{"compound": "B20 ruthenium monosilicide", "method": "PET-OMAD-S (machine-learned potential)", "longitudinal sound velocity vl (polycrystalline) [km s⁻¹]": 6.242, "isotropic aggregate VS [km s⁻¹]": 3.301, "θD^el [K]": 468.7}
{"compound": "Zr₂Ni₃Si", "space_group": "P6₃/mmc", "method": "GGA-PBE", "maximum atom-resolved spin moment [μ_B]": 0.000}
{"compound": "demicheleite-(I) (bismuth thioiodide)", "system": "uniaxial [100] strain of -3%", "method": "r²SCAN+D3(BJ)", "average volume per atom [Å^3/atom]": 30.6, "expt.": "unstrained BiSI (Pnma): volume 29.62 Å³/atom (diffraction)"}
{"compound": "PtPd2NiGe4", "space_group": "Pm", "system": "+1% biaxial strain in the (001) plane", "method": "GGA-PBE", "density of states within about 0.2 eV of the Fermi energy [states/eV per atom]": 0.310, "strain energy [meV per atom]": 1.662, "half-trace of the in-plane stress tensor (compression negative) [GPa]": 1.680}
{"compound": "SrCo₂CO", "space_group": "Fmmm", "method": "PET-OMat-S (machine-learned potential)", "remark": "doubtful: it relaxed to a cell whose proportions differ from the given one's by over 8%", "average volume per atom [Å^3/atom]": 15.8}
{"compound": "ordered Ga₀.₇₅In₀.₂₅N", "space_group": "I4/mmm", "system": "lattice fixed to that of Sc₃InN₄", "method": "GGA-PBEsol", "remark": "doubtful", "density of states within about 0.2 eV of the Fermi energy [states/eV per atom]": 0.079}
{"compound": "ordered Hf₀.₄Zr₀.₄Ti₀.₂N", "space_group": "Immm", "system": "biaxially strained by -3% in the (010) plane, cell otherwise fixed", "method": "r²SCAN", "calculated band gap Eg [eV]": 0.00}
{"compound": "ordered NiS₀.₅Se₀.₅", "space_group": "P4̄m2", "method": "GGA-PBE", "average volume per atom [Å^3/atom]": 17.5}
{"compound": "AgCuAs₂S₂", "space_group": "Pmn2₁", "system": "(010) biaxial strain, ε = -1%", "method": "GGA-PBE", "density of states within about 0.4 eV of the Fermi energy [states/eV per atom]": 0.089, "strain energy [meV per atom]": 1.302, "half-trace of the in-plane stress tensor (compression negative) [GPa]": -0.904}
{"compound": "La2FeAlO6", "space_group": "P4/mmm", "method": "GGA-PBEsol", "average volume per atom [Å^3/atom]": 10.9}
{"compound": "γ-caesium tin bromide", "method": "r²SCAN", "electron effective mass [m_e]": 0.64}
{"compound": "PbCaTi₂O₆", "space_group": "Cmcm", "method": "LAK", "E_f [eV/atom]": -3.05}
{"compound": "germanium carbide (GeC)", "space_group": "P3m1", "system": "(0001) biaxial strain, ε = -4.5%", "method": "r²SCAN+D3(BJ)", "remark": "without LO-TO splitting", "maximum zone-center phonon frequency (no LO-TO splitting) [cm-1]": 845}
{"compound": "cubic CaTiO3", "space_group": "Pm-3m", "method": "DFT-LDA", "average volume per atom [Å^3/atom]": 11.1, "expt.": "CaTiO3 (Pnma): volume 11.18 Å³/atom (diffraction)"}
{"compound": "In2GaYTe6", "space_group": "P-6m2", "method": "GGA-PBEsol", "E_f [eV/atom]": -0.28}
{"compound": "TaMo₅", "space_group": "P2/m", "method": "GGA-PBE", "density of states within about 0.2 eV of the Fermi energy [states/eV per atom]": 0.504}
{"compound": "cinnabar mercury(II) telluride", "space_group": "P3₁21", "method": "HSE06@PBE", "calculated minimum direct energy gap [eV]": 0.913, "expt.": "HgTe (zincblende, F-43m): band gap 0.0 eV (298 K, zero-gap, direct)"}
{"compound": "zirconium orthogermanate (ZrGeO₄)", "space_group": "Pmn2₁", "method": "MACE-MPA-0+D3(BJ) (machine-learned potential)", "shear modulus (VRH average) [GPa]": 90.54, "E_VRH [GPa]": 236.1, "Poisson's ratio (Voigt–Reuss–Hill average)": 0.304, "longitudinal sound velocity vl (polycrystalline) [km s⁻¹]": 7.596, "isotropic aggregate VS [km s⁻¹]": 4.032, "θD^el [K]": 597.4}
{"compound": "InSbS₂", "space_group": "R3̄m", "method": "PET-OMAD-S (machine-learned potential)", "bulk modulus K [GPa]": 51}
{"compound": "NbTe2", "system": "sheet", "method": "GGA-PBEsol", "work function φ [eV]": 5.03}
{"compound": "VSe2", "system": "sheet", "method": "r²SCAN", "work function φ [eV]": 5.34}
{"compound": "CrMoAl₈", "space_group": "C2/m", "method": "PET-OMat-S (machine-learned potential)", "softest optical mode frequency at q = 0 (negative if unstable) [cm-1]": 98.51}
{"compound": "Ba₂MnCdO₄", "space_group": "P4/mmm", "method": "optB86b-vdW+U", "magnetic moment per atom [μ_B/atom]": 0.00}
{"compound": "triniobium germanide (Nb₃Ge)", "space_group": "Pm3̄m", "method": "GGA-PBE", "remark": "doubtful: the k-mesh, or the interpolation on it, may be too coarse", "density of states within about 0.2 eV of the Fermi energy [states/eV per atom]": 0.926, "avg. Fermi velocity vF [10⁵ m/s]": 3.246}